BiSbTe₃, neutral antisite Te on the Sb sublattice (Te_Sb) in a sheet, 20-atom cell, from the pure elements | PBE+D3(BJ) | E_form 1.04 eV
Ge₂MgN₈Sn₂Zn₃ (space group P1, triclinic) | DFT (PBE) | hole effective mass mh* harmonically averaged over directions 0.402 m_0 | enthalpy of mixing ΔH_mix from the Pc end members Zn₂SnGeN₄ and Mg₂SnGeN₄ 2.295 meV atom⁻¹
MgO₂Zn(0 1 0) surface (space group Cm, monoclinic), 5.0 Å film | HSE06@PBE | EA 3.28 eV
O₃PbS₃Sb₂ (space group Cm, monoclinic), Ge atom occupying a Sb lattice site (Ge_Sb), 1 in 6 | HSE06@PBE | calculated HOMO-LUMO energy gap ΔEHL 1.255 eV | total magnetization of the cell 1 μB | maximum local spin moment 0.273 μB
CaCdMgS₃ (space group P6̄2m, hexagonal) | PET-OMat-S (machine-learned potential) | elastic tensor component C11 101.9 GPa | elastic tensor component C12 43.12 GPa | elastic tensor component C13 16.25 GPa | elastic tensor component C33 121.7 GPa | elastic tensor component C44 -12.96 GPa | Γ-point frequency of the computational cell's topmost phonon branch 294.0 cm^-1
Janus SSeSn, As atom occupying a S lattice site (As_S), 1 in 9 | MACE-MPA-0+D3(BJ) (machine-learned potential) | energy of substitution 1.47 eV
Cl₃PY₂ (space group P4/mmm, tetragonal) | DFT (PBEsol) (remark: doubtful) | electronic DOS in a window of about ±0.4 eV centered on the Fermi energy 0.223 states/eV per atom
Nb₂SSe₃, atomically thin sheet | DFT (PBE) | electron work function 5.61 eV
Al₂Ga₄N₅P (space group P3m1, trigonal), neutral Ga-site vacancy (V_Ga) (site 2 of 4), 36-atom cell | DFT (PBE) | mean radial shift ⟨Δr⟩ of the defect's first neighbours (negative if inward) 0.163 Å | maximum host-atom displacement 0.351 Å
CNH₆F (space group R3m, rhombohedral), atomically thin sheet, 1 layer | r2SCAN+D3(BJ) (remark: doubtful) | ionization potential (IP) 8.21 eV
iron selenide (space group P4/nmm, tetragonal), atomically thin sheet, 2 layers | DFT (LDA) (remark: doubtful) | electron work function 4.39 eV [measured: FeSe (P4/nmm): work function = 5.05 eV (on the (001) face, by laser photoemission, on a cleaved crystal)]
Ni2O3 (space group R-3c), (0001) surface, 4.4 Å film | DFT (PBE) | EA 5.00 eV
AlAsGa₂P₂(0 1 0) surface (space group Cm, monoclinic), 7.8 Å film | DFT (r2SCAN) | EA 4.17 eV
cubic spinel zinc thioaluminate, neutral Zn-site vacancy (V_Zn), 28-atom cell, from the pure elements | SevenNet-0+D3(BJ) (machine-learned potential) | E_form 2.76 eV
Ba₂LaNbO₆ (space group C2/m, monoclinic) | DFT (PBE) | atomic volume 16.5 A^3/atom [measured: volume = 15.61 Å³/atom (300 K, diffraction)]
MgSSeZn(112̄0) surface (space group P3m1, trigonal), 8.1 Å film | RPBE (remark: doubtful: it includes the strain energy of another functional's geometry) | surface formation energy 0.30 J/m^2
chalcopyrite CuAlS2 (space group I-42d), (110) surface, 3.7 Å film | DFT (r2SCAN) | EA 2.99 eV
GaO₃Sc (space group R32, rhombohedral) | DFT (r2SCAN) | atomic volume 10.7 A^3/atom
hexagonal LaCl3 (space group P63/m) | DFT (PBE) | atomic volume 27.4 A^3/atom
HfSnS2Se2 (space group P2/m), sheet, 3 layers | PBE+D3(BJ) | electron work function 6.06 eV
SSe₇W₄ (space group P3m1, trigonal), Mo atom occupying a W lattice site (Mo_W) (site 3 of 4), 1 in 12 | PBE+D3(BJ) | cell length a 3.264 Å | lattice parameter c 25.41 Å | ⟨d⟩ from the doped site to its 6 NNs 2.481 Å | per-atom volume change ΔV/V0 -0.029 %
ZnSnO3 (space group C2/m), (001) surface, 17.4 Å film | HSE06@PBE | calculated band-gap energy 3.14 eV [measured: ZnSnO3 (phase not stated): band gap = 3.5 eV (1e+20 carriers per cm³)]
CaGaGeH (space group P3m1, trigonal), neutral H-site vacancy (V_H), 36-atom cell, from the pure elements | LAK (remark: doubtful: it includes the strain energy of another functional's geometry) | E_form 0.54 eV
MoN₂Zr(112̄0) surface (space group P6̄m2, hexagonal), 7.5 Å film | DFT (PBE) | electron work function 3.71 eV